Computed values

rev-vdW-DF2 gives AlInN2 (R-3m) a formation energy from the elements of -0.49 eV atom⁻¹.
PBE gives CoRu3Si4 (Pm) a formation energy from the elements of -0.54 eV atom⁻¹.
PBEsol+D3(BJ) gives SrTl (Pm-3m) a near-Fermi-level density of states (DOS, window half-width ≈ 0.2 eV) of 0.536 states/eV per atom and a mean Fermi velocity ⟨v_F⟩ of 7.914 10⁵ m/s.
PET-OMat-S (machine-learned potential) gives MnO3Zr (R-3) (uniaxial strain ε = +0.8% along [1-100]) an E(ε) − E(0) of 0.401 meV/atom and a uniaxial stress σ (positive in tension) of 1.288 GPa.
AM05 gives WMoN (R3m) (at 3 GPa) a calculated band gap of 0.00 eV.
r²SCAN predicts that CeRu2Si2 (I4/mmm) ((001) in-plane biaxial strain of -1%) has a lowest optical phonon frequency at Γ (imaginary shown as negative) of 118.7 1/cm.
PET-MAD-S 1.6 (machine-learned potential) gives In2N5Sc2Y (Imm2) ((001) in-plane biaxial strain of +0.8%) an E(ε) − E(0) of 1.978 meV/atom and a mean in-plane normal stress in the tension-positive convention of 3.107 GPa.
GFN1-xTB (tight binding) predicts that B2NP (Cm) ((001) in-plane biaxial strain of +0.75%) has a calculated smallest valence-to-conduction band gap at the same k-point of 1.935 eV.
GFN1-xTB (tight binding) gives GeO8Ti3 (C222) an atomic volume of 10.2 A^3/atom.
HSE06 predicts that diamond cubic Si (Fd-3m) has a calculated smallest valence-to-conduction band gap at the same k-point of 3.322 eV. In experiments on Si (Fd-3m), the smallest direct gap is 3.4 eV (298 K, at Γ).
PBE gives MnSe2 (Fd-3m) (in the unit cell of MnS2) an elastic modulus C44 of 25.49 GPa and a maximum site-projected spin moment of 2.612 μB. In experiments on unstrained MnSe2 (cubic, Pa-3), the ordered moment is 5 μB (for Mn, 4.2 K).
PBE gives Al8C3Si3 (Cm) ((001) in-plane biaxial strain of -1%) (remark: doubtful) an E(ε) − E(0) of 1.962 meV/atom.
r²SCAN gives ordered Hf0.25Ti0.75O2 (Cmmm) ((100) in-plane biaxial strain of -3%) an electron effective mass of 0.79 m_e.
PBE gives WVP2Br2 (P-6m2) (remark: doubtful) a near-Fermi-level density of states (DOS, window half-width ≈ 0.2 eV) of 0.847 states/eV per atom.
MACE-MPA-0 (machine-learned potential) predicts that double perovskite CrFeLa2O6 (R-3) (uniaxial strain ε = -3% along [0001]) (remark: not the ground state) has an E(ε) − E(0) of 7.075 meV/atom and a uniaxial stress σ (positive in tension) of -6.003 GPa.
revPBE+D3(BJ) predicts that As2Ga3Sb (Imm2) (remark: doubtful: the gap is so narrow that the bands may be crossed or inverted) has a calculated band gap of 0.14 eV.
r²SCAN predicts that cubic AlCs3F6 (Fm-3m) has a calculated band gap of 7.39 eV.
PBE gives cubic spinel CdIn2O4 ((110) in-plane biaxial strain of -3%) a calculated band gap of 0.94 eV.
PBEsol gives ordered Na0.8Li0.2F (R-3m) (uniaxial strain ε = +0.5% along [0001]) an a of 3.192 Å, a cell parameter along the c axis of 39.61 Å, a density of 2.764 g/cm³, an average nearest-neighbor distance ⟨d_NN⟩ of 2.254 Å, a minimum first-shell distance around Na of 2.298 Å and a distance from Na to its farthest first-shell neighbor of 2.299 Å.
PBE gives bcc Fe (Im-3m) an atomic volume of 11.6 A^3/atom. Measurements on Fe (Im-3m) find a volume of 11.70 Å³/atom (8 K, diffraction).
PBE gives CdZn4Se5 (I-4m2) an a of 4.112 Å, a cell parameter along the c axis of 29.29 Å, a density of 5.157 g/cm³, an average nearest-neighbor distance ⟨d_NN⟩ of 2.508 Å, a minimum first-shell distance around Cd of 2.659 Å and a distance from Cd to its farthest first-shell neighbor of 2.659 Å.
PBE predicts that beta-AgBiSe2 (remark: doubtful: it includes the strain energy of another functional's geometry) has a formation energy from the elements of -0.24 eV atom⁻¹. When AgBiSe2 (P-3m1) is measured, the formation enthalpy is -94.1 kJ/mol (298 K, EMF).
PET-OMat-S (machine-learned potential) gives C3NbTa2 (Immm) (+1.8% shear, axes [100] and [010]) an E(ε) − E(0) of 1.480 meV/atom and a tangential stress of 2.417 GPa.
PET-MAD-S 1.6 (machine-learned potential) predicts that Al2Ga (Immm) has an atomic volume of 16.2 A^3/atom.
r2SCAN+D3(BJ) predicts that CdMgO4Sn2 (Pmm2) (pressure: 6 GPa) has a calculated band gap of 0.00 eV.
optB88-vdW predicts that ordered Ta0.5Nb0.5P (Imm2) (Imm2 ordering, 17% unlike pairs) (remark: doubtful: it includes the strain energy of another functional's geometry) has a total energy with respect to the Imm2 configuration with 33% unlike-atom pairs of 0.331 meV/atom.
PET-MAD-S 1.6+D3(BJ) (machine-learned potential) predicts that NbO8TaY2 (C222) (uniaxial strain ε = -1.2% along [001]) has an atomic volume of 14.6 A^3/atom.
PBEsol gives O4TiV (P-42_1m) ((100) in-plane biaxial strain of +1.5%) a cell parameter along the c axis of 5.872 Å, a density of 4.426 g/cm³, an average nearest-neighbor distance ⟨d_NN⟩ of 1.904 Å, a minimum first-shell distance around V of 1.880 Å, a distance from V to its farthest first-shell neighbor of 1.958 Å and an out-of-plane strain normal to (100) of -1.905 %.
PET-OMat-S (machine-learned potential) predicts that AlN6Sc5 (C2/m) has a formation energy from the elements of -1.80 eV atom⁻¹.
MACE-MPA-0 (machine-learned potential) predicts that N8Sn3Zr3 (R3) has a bulk modulus B of 95 GPa.
r²SCAN gives O3SiZn (Ibam) (+1.5% uniaxial deformation along [100], cell otherwise fixed) a m_h* (harmonic average over directions) of 1.558 m_e, an E(ε) − E(0) of 1.364 meV/atom and a uniaxial stress σ (positive in tension) of 2.117 GPa.
PBEsol gives cubic K2SnCl6 (Fm-3m) a density of 2.765 g/cm³, an average nearest-neighbor distance ⟨d_NN⟩ of 2.679 Å, an a of 9.946 Å and a mean distance between the tin site and the 6 closest atoms of 2.440 Å. Measurements on K2SnCl6 (Fm-3m) find a density of 2.71 g/cm³ (cubic) and a = 9.98 Å (K2PtCl6 type).